We ran HISS on a (100)-oriented surface of orthorhombic BaS3 (barium sulfide) in Aea2, No. 41 (10.3-Å-thick slab) and found that its calculated band gap E_g is 2.6 eV. Experimentally, BaS3 (P-421m) has a band gap of 2.51 eV (nanostructure, diffuse reflectance).

We ran r2SCAN meta-GGA on monoclinic Ba2AgCu intermetallic in P21/m, No. 11 and found that its calculated band gap E_g is 0.0 eV.

When a sheet of monoclinic NbMo3S4Se4 in Cm, No. 8 (1L) is calculated with rVV10, the calculated band gap E_g is 0.0 eV.

When tetragonal Ti3Pt4Bi4 intermetallic in I-42m, No. 121 is calculated with LAK, the calculated band gap E_g is 0.7 eV.